Simulation summary

orthorhombic RuCuAl12 intermetallic [Amm2, #38], under 5 GPa pressure by DFT-r2SCAN → calculated electronic band gap 0.0 eV
aluminum nitride AlN, (0001) biaxial strain, ε = +2% by DFT-HSE06 → calculated electronic band gap 5.0 eV; vs observed: unstrained AlN (wurtzite, P63mc): band gap 6.28 eV (300 K)
hexagonal tungsten sulfide WS2 [P6_3/mmc, #194], (0001) biaxial strain, ε = -1.2% by GW (G0W0@PBE) → calculated electronic band gap 1.4 eV; vs observed: unstrained WS2 (P63/mmc): band gap 1.35 eV (indirect, bulk)
rutile-type MgF2, initially in the rutile phase by LDA (VWN) → calculated electronic band gap 6.5 eV; vs observed: band gap 12.0 eV
CsRbW4O12 [F-43m] by DFT (LDA) → calculated electronic band gap 0.0 eV
hexagonal PdNi intermetallic [P-6m2, #187], ferromagnetic (10-10) sheets with alternating magnetization by DFT-PBE → calculated electronic band gap 0.0 eV
rhombohedral scandium gallium nitride ScGaN2 [R-3m, #166], (0001) biaxial strain, ε = -0.5% by WC → calculated electronic band gap 1.4 eV
CsAuBr2Cl [Cm], -1% biaxial strain in the (100) plane by HSE06@PBE (remark: doubtful: the step to a band edge, which was taken from another method's bands, may not hold here) → calculated electronic band gap 0.5 eV
cubic BaTiO3 [Pm-3m], at 6 GPa by DFT-PBEsol → calculated electronic band gap 1.8 eV; vs observed: BaTiO3 (Pm-3m) at ambient pressure: band gap 3.41 eV (thermal gap from high-temperature equilibrium conductivity (above 600 C), conductivity minimum vs PO2)
rhombohedral Al2CO [R3m, #160] by DFT-HSE06 → calculated electronic band gap 0.3 eV
B4 MgO by HSE06@PBE → calculated electronic band gap 5.1 eV; vs observed: MgO (rock salt, Fm-3m): band gap 7.83 eV
wurtzite ZnS [P6_3mc, #186], uniaxial [11-20] strain of -3.6%, laterally clamped by HSE06@PBE → calculated electronic band gap 3.5 eV; vs observed: unstrained ZnS (2H, P63mc): band gap 3.91 eV (2 K, gap at Gamma)
hexagonal titanium molybdenum nitride TiMoN2 [P-6m2, #187], (0001) biaxial strain, ε = +1% by DFT-PBEsol → calculated electronic band gap 0.0 eV
NbMoN2 [Imm2], +3% biaxial strain in the (001) plane, other dimensions held by r2SCAN+rVV10 → calculated electronic band gap 0.0 eV
cubic IrAl intermetallic [Pm-3m, #221], cell parameters taken from FeAl by RPBE → calculated electronic band gap 0.0 eV
monoclinic magnesium cadmium zinc oxide MgCd2ZnO4 [Pm, #6], (100) biaxial strain, ε = -1.6% by HSE06@PBE → calculated electronic band gap 2.0 eV